DFT results

crystal	space group	system	functional	remark	result	experiment
TiPO4	Cmcm	+0.5% biaxial strain in the (010) plane	PET-OMAD-S (machine-learned potential)	-	energy relative to the unstrained cell 0.406 meV/atom; mean in-plane stress, positive in tension 1.237 GPa	-
orthorhombic NbTaSrLi2O7	#65	-	MACE-MPA-0 (machine-learned potential)	-	energy of formation -2.9 eV per atom	-
cubic Fe	#225	-	DFT (r2SCAN)	doubtful	bulk modulus 315 GPa	Fe (Im-3m): bulk modulus = 168.3 GPa (300 K)
triclinic HfCa4N4	#2	-	DFT (r2SCAN)	-	mean electron mass 0.42 electron masses	-
orthorhombic MoNb	#65	-	DFT (PBE)	-	bulk modulus 215 GPa	-
RbNiCl3	P63/mmc	-1% biaxial strain in the (0001) plane	DFT (PBEsol)	-	lowest optical phonon at the zone centre (negative if imaginary) 43.36 cm⁻¹	-
hexagonal In2CuGeO6	#187	-	DFT (PBEsol)	-	net moment 0.1 μB per atom	-
orthorhombic HfSiO4	#65	(100) plane strained biaxially by +2.4%	DFT (PBE)	-	lattice constant a 6.288 Å; lattice constant b 6.721 Å; lattice constant c 3.043 Å; density 6.988 g/cm³; mean distance to the nearest neighbour 1.872 Å; shortest distance from Si to its first shell of neighbours 1.767 Å	unstrained HfSiO4 (hafnon (zircon type), I41/amd): density = 6.97 g/cm³
MoO3	Pm-3m	-	DFT (r2SCAN)	without LO-TO splitting	top optical phonon 526 cm⁻¹	MoO3 (Pnma): highest zone-centre phonon = 1004 cm⁻¹ (298 K, b_u Mo-O1 stretch, infrared spectroscopy)
tetragonal AgInSi2O6	#121	-	DFT (r2SCAN)	-	mean electron mass 0.39 electron masses	-
zinc-blende BiGa	-	-	RPBE+D3	-	density of states within about 0.2 eV of the Fermi level 0.109 states/eV per atom; shear modulus (Hill average) 20.16 GPa; Young's modulus (Hill average) 51.48 GPa; elastic constant C11 55.62 GPa; elastic constant C12 29.82 GPa; elastic constant C44 27.20 GPa	-
MnNiP2S6	C2	-1.2% biaxial strain in the (001) plane	vdW-DF-C09	-	largest spin moment on one atom 4.184 μB	-
tetragonal FeMn	#123	(100) plane strained biaxially by -1.5%	DFT (PBEsol)	doubtful	density of states within about 0.2 eV of the Fermi level 1.465 states/eV per atom; mean Fermi velocity 3.266 10⁵ m/s; energy relative to the unstrained cell 9.955 meV/atom; mean in-plane stress, positive in tension -10.73 GPa	-
RuCoGa2	Fm-3m	-	MS2	-	mean Fermi velocity 7.527 10⁵ m/s	-
trigonal SiGe	#156	(0001) plane strained biaxially by +1.6%	optB88-vdW	-	energy relative to the unstrained cell 6.275 meV/atom; mean in-plane stress, positive in tension 2.758 GPa	-
orthorhombic NiSrOTe	#63	under 6 GPa pressure	DFT (PBE)	-	volume 20 Å³ per atom	-
orthorhombic Ca3SrSi8	#21	-3.6% uniaxial strain parallel to [010]	DFT (r2SCAN)	doubtful	energy relative to the unstrained cell 12.92 meV/atom	-
trigonal SnGe2SeTe2	#156	+3.6% [0001]/[1-100] shear strain	DFT (PBE)	-	theoretical band gap 0.4 eV	-
orthorhombic Sn2CuBi2Pd3	#25	-	DFT (PBEsol)	-	energy of formation -0.1 eV per atom	-
orthorhombic AlCo2Ir	#71	-1.5% uniaxial strain parallel to [100]	MACE-MPA-0 (machine-learned potential)	-	energy relative to the unstrained cell 1.344 meV/atom; uniaxial stress, positive in tension -2.369 GPa	-
hexagonal B2NP	#187	-	rev-vdW-DF2	-	density 2.237 g/cm³; mean distance to the nearest neighbour 1.687 Å; lattice constant a 2.922 Å; lattice constant c 6.684 Å; mean distance from the P site to its 3 nearest neighbours 1.687 Å	-
wurtzite AlN	#186	-1% uniaxial strain parallel to [0001]	DFT (PBE)	-	lowest optical phonon at the zone centre (negative if imaginary) 239.8 cm⁻¹	-
cubic Zn3V	#221	-4.5% biaxial strain in (001), no Poisson relaxation	SevenNet-0 (machine-learned potential)	-	lowest optical phonon at the zone centre (negative if imaginary) 151.0 cm⁻¹	-
orthorhombic Mn7PrTmP4	#31	-	DFT (PBE)	-	lattice constant a 3.675 Å; lattice constant b 9.483 Å; lattice constant c 10.68 Å	-
tetragonal Sn2LuKO6	#123	-	MACE-MPA-0 (machine-learned potential)	-	lowest optical phonon at the zone centre (negative if imaginary) -143.1 cm⁻¹	-
hexagonal ZnSiN2	#187	under 6 GPa pressure	DFT (LDA)	-	density of states within about 0.2 eV of the Fermi level 0.357 states/eV per atom; mean Fermi velocity 3.926 10⁵ m/s	-
α-cristobalite SiO2	-	-1% uniaxial strain parallel to [110]	BKS (force field)	-	volume 13 Å³ per atom	unstrained SiO2 (P41212): volume = 14.36 Å³/atom (301 K, diffraction)
YAuSb2	P4/nmm	-	DFT (PBEsol)	-	energy of formation -0.7 eV per atom	-
trigonal AlGaInP3	#156	-	DFT (PBE)	-	volume 23 Å³ per atom	-
trigonal IrCoRu	#156	-	MACE-MPA-0 (machine-learned potential)	not the ground state	lowest optical phonon at the zone centre (negative if imaginary) 99.30 cm⁻¹	-
V2S5	Cmmm	started as Cmmm	DFT (LDA)	-	theoretical band gap 0.0 eV	-
rhombohedral SnTiBiLiO6	#146	-	DFT (PBEsol)	-	volume 12 Å³ per atom	-